First-principles data

Compound & Space group & Case & experiment & Method & Remark & Result \\
\hline
cubic perovskite KSnI3 & Pm-3m & at 6 GPa & - & DFT (LDA) & doubtful: the k-mesh, or the interpolation on it, may be too coarse; without LO-TO splitting & highest zone-center phonon 144 cm-1 \\
ordered CuI$_{0.25}$Cl$_{0.75}$ & P$\bar{4}$3m, #215 & -3% equibiaxial strain in (111) & - & MACE-MPA-0 (machine-learned potential) & without LO-TO splitting & highest zone-center phonon 209 cm-1 \\
NbFeGa & Pnma & - & - & DFT-PBE & - & magnetic moment 0.62 μB/atom \\
CaMn$_2$Sb$_2$ & P$\bar{3}$m1, #164 & - & - & DFT-PBE & - & lowest optical phonon at the zone centre (negative if imaginary) 57.78 cm⁻¹ \\
In$_2$GaAlSe$_6$ & Cm, #8 & - & - & PBE0@PBE & - & calculated smallest direct gap 2.689 eV \\
β-Sn & - & -2.4% axial strain in the [110] direction & unstrained Sn (I41/amd): volume = 27.06 Å³/atom (298 K, diffraction) & PET-OMAD-S (machine-learned potential) & - & volume 26.6 Å³/atom \\
FePdB & Ima2, #46 & - & - & DFT-PBE & - & calculated band gap 0.00 eV \\
ordered Nb$_{0.25}$Ta$_{0.75}$P & Pm, #6 & +2.4% axial strain in the [100] direction & - & DFT-PBE & - & lattice constant a 6.190 Å; lattice constant b 3.370 Å; lattice constant c 6.297 Å; density 9.604 g/cm³; mean distance to the nearest neighbour 2.502 Å; shortest distance from Nb to its first shell of neighbours 2.502 Å \\